Q: What does r2SCAN meta-GGA give for Al2LuLaO6 (P-3m1, #164) (at 9 GPa)?
A: The calculated lowest direct bandgap is 4.621 eV.

Q: What does HSE06@PBE give for Be3Cd3S5Se (P3m1, #156) (+2% uniaxial strain along [0001], other dimensions held)?
A: The calculated lowest direct bandgap is 2.404 eV.

Task: estimate the GLLB-SC result for rutile SnO2 (P4_2/mnm, #136) (+1.5% biaxial strain in the (110) plane, other dimensions held).
Answer: calculated lowest direct bandgap 2.671 eV
Experiment gives unstrained SnO2 (P42/mnm) a band gap of 3.6 eV (300 K, optical).

Q: What does r2SCANh give for AlH3 (R-3c)?
A: The calculated lowest direct bandgap is 3.527 eV.
In the lab, it shows an optical gap of 3.72 eV (powder, UV-vis diffuse reflectance absorption edge).

Q: What does DFT (PBE) give for AlAgSeS (I2_12_12_1, #24) (-2% biaxial strain in the (001) plane)?
A: The calculated lowest direct bandgap is 1.540 eV.

Task: estimate the r2SCAN meta-GGA result for GeSi2O6 (C222, #21) (+0.5% uniaxial strain along [001]).
Answer: calculated lowest direct bandgap 5.397 eV

Q: What does AM05 give for Ti2N2O (Cmc2_1, #36) (+0.75% biaxial strain in the (010) plane)?
A: The calculated lowest direct bandgap is 2.149 eV.

Task: estimate the DFT (PBEsol) result for Mg2TlAlCl8 (Cmmm) (at 0.5 GPa).
Answer: calculated lowest direct bandgap 2.679 eV

Q: What does HSE06@PBE give for CaF2 (Fm-3m) (-0.5% biaxial strain in the (111) plane)?
A: The calculated lowest direct bandgap is 10.17 eV.
In experiments on unstrained CaF2 (Fm-3m), the smallest direct gap is 12.1 eV (far-UV reflectance).

Q: What does LAK give for InLiTe2 (P3m1, #156) (+2.25% biaxial strain in the (0001) plane)?
A: The calculated lowest direct bandgap is 0.172 eV.
In the lab, unstrained InLiTe2 (tetragonal, I-42d) shows a band gap of 1.5 eV (direct).

Task: estimate the DFT (PBEsol) result for SnHfPb2O6 (P4/mmm, #123) (at 10 GPa).
Answer: calculated lowest direct bandgap 2.478 eV

Task: estimate the PBE+D3 result for AlLuLa2O6 (C2/m, #12) (+0.8% uniaxial strain along [001]).
Answer: calculated lowest direct bandgap 3.818 eV